Calculated properties

Task: estimate the SevenNet-0 (machine-learned potential) result for ordered CaMg0.5Zn1.5O3 [R3] (-2% (0001) biaxial strain).
Answer: volume 13.8 Å3/atom

Task: estimate the rev-vdW-DF2 result for TaMoSe4 [P-6m2].
Answer: volume 21.3 Å3/atom

Task: estimate the DFT (PBEsol) result for ZrNiGe2Si2 [C2].
Answer: volume 15.4 Å3/atom

Q: What does PET-MAD-S 1.6 (machine-learned potential) give for CSi7 [R3]?
A: The volume is 15.8 Å3/atom.

Q: What does DFT (PBE) give for ordered Si0.5Ge0.5 [I-4m2]?
A: The volume is 22.5 Å3/atom.

Q: What does DFT (PBEsol) give for TiGe [P63/mmc]?
A: The volume is 20.9 Å3/atom.

Q: What does DFT (PBE) give for LuCo4P4 [P42/nmc]?
A: The volume is 12.8 Å3/atom.

Task: estimate the SevenNet-l3i5 (machine-learned potential) result for Be5Fe2Al4 [C2/m].
Answer: volume 11.3 Å3/atom

Q: What does EAM (force field) give for W3Mo [R-3m] (-1% biaxial strain in the (0001) plane)?
A: The volume is 15.7 Å3/atom.

In the lab, unstrained CsGaS2 (C2/c) shows a volume of 30.83 Å³/atom (diffraction).
Task: estimate the PET-OMat-S (machine-learned potential) result for CsGaS2-mC16 [C2/c] (-0.5% axial strain in the [010] direction).
Answer: volume 33.0 Å3/atom

Q: What does LDA+U give for caesium lithium molybdate [F-43m]?
A: The volume is 20.1 Å3/atom.

Q: What does DFT (PBE) give for TiSi2O6 [C222] (+1% (001) biaxial strain)?
A: The volume is 16.3 Å3/atom.